DFT results

Calculations on a neutral Ag vacancy in hexagonal Ag2O (P-3m1) (27-atom cell) with r²SCAN yield a density of states within about 0.4 eV of the Fermi level of 0.562 states/eV per atom.

Calculations on a N$_{\mathrm{O}}$ center (site 3 of 5) in SiO$_{2}$ (No. 5) (sublattice concentration 1/16) with GGA-PBEsol yield a lattice constant a of 7.624 Å, a lattice constant b of 12.08 Å, a lattice constant c of 4.976 Å, a mean distance from the doped site to its 2 nearest neighbours of 1.704 Å and a change in volume per atom of 1.325 %.

Calculations on WMoS2Se2 (P-6m2) with HSE yield a computed widest gap near the Fermi level of 1.337 eV and a computed gap between filled and empty levels of 1.337 eV. In experiments on WMoS2Se2 (alloy, P63/mmc), the optical gap is 1.74 eV (nanostructure, UV-Vis absorbance).

Calculations on SrGaGe (No. 187) with GGA-PBEsol yield a volume of 24.1 Å³/atom.